Computed values

Compound; Symmetry; Case; Functional; Remark; Result; experimental value
ordered InP₀.₇₅Sb₀.₂₅; R3m; -; PET-OMat-S (machine-learned potential); -; volume 28.8 Å³/atom; -
GaAl₄N₂As₃; I-4m2; -; PET-OMat-S (machine-learned potential); -; "VRH shear modulus G 52.40 GPa; Young's modulus (Voigt–Reuss–Hill average) 132.7 GPa; elastic stiffness constant C11 171.4 GPa; elastic stiffness constant C12 46.30 GPa; elastic stiffness constant C13 75.06 GPa; elastic stiffness constant C33 117.5 GPa"; -
LaAuGa₆; P4/mmm; -; PBEsol; -; density of electronic states g(E) within roughly 0.2 eV on either side of the Fermi level 0.271 states/eV per atom; -
RbSiH2; C2; +2% biaxial strain in the (100) plane, other dimensions held; HSE06; -; calculated band gap Eg 2.85 eV; -
LiAlTe2; P3m1; -; vdW-DF3-opt1; -; volume 26.2 Å³/atom; -
MgCuZn2O4; Pmm2; -; LDA; -; magnetic moment 0.12 μB/atom; -
yttrium orthoniobate; P2₁/c; -; SevenNet-0 (machine-learned potential); -; volume 13.6 Å³/atom; YNbO4 (C2/c): volume 12.22 Å³/atom (diffraction)
TiSnS3Se; Pm; -; rVV10; without LO-TO splitting; highest-frequency Γ mode without LO–TO splitting 315 cm^-1; -
Fe₉Ge; C2/m; at 20 GPa; r2SCAN; without LO-TO splitting; highest-frequency Γ mode without LO–TO splitting 368 cm^-1; -
In₃Ga₃P₅As; P3m1; -; r2SCAN; -; average electron effective mass 0.14 m_0; -
ordered RuAl₀.₇₅In₂.₂₅; P1; -; r²SCAN+D3(BJ)-ATM; -; volume 20.8 Å³/atom; -
Ca₂Al₂Se₅; Ima2; -; PBEsol; -; average electron effective mass 0.42 m_0; -
MnAg₂; P4/nmm; on the lattice of TiAg2; PBEsol+DMFT; -; "largest lasting magnetic moment of any d shell in the paramagnetic regime 3.692 μ_B; largest unscreened (instantaneous) d-shell local moment 3.813 μ_B"; -
niobium diphosphide; C2/m; -1% biaxial strain in the (001) plane; HSE06; -; volume 15.5 Å³/atom; -
YHf2N3; I4/mmm; -; optB88-vdW; -; frequency of the lowest Γ-point optical mode (negative values denote imaginary frequencies) 127.4 cm^-1; -
ordered InP₀.₂₅As₀.₂₅Sb₀.₅; Pmm2; +0.5% biaxial strain in the (001) plane; r2SCAN; -; "first-shell As bond distance (max.) 2.676 angstrom; strain along the (001) plane normal -0.542 %"; -
Cu3SbSe4; I-42m; -; HISS; doubtful; calculated band gap Eg 0.80 eV; band gap 0.31 eV
Ca2HgF6; Immm; -; r²SCAN+D3(BJ)-ATM; -; static relative permittivity 8.1; -
ZrTiN2; P-3m1; -; PBEsol+DMFT; -; calculated band gap Eg 0.00 eV; -
PdTeSe; P3m1; -; r2SCAN; -; volume 22.5 Å³/atom; -
ordered Cs₀.₅Rb₀.₅SrAs; P4mm; -; PET-MAD-S 1.6 (machine-learned potential); -; frequency of the lowest Γ-point optical mode (negative values denote imaginary frequencies) 29.78 cm^-1; -
Ta3W4Ru; Pmm2; -; PBEsol; -; Debye temperature ΘD from the average sound velocity 313.2 K; -
Sn₃Be₃Se₄Te₂; P3m1; -; WC; -; calculated band gap Eg 0.00 eV; -
B₂CS; I-42d; -; r2SCAN; -; volume 8.8 Å³/atom; -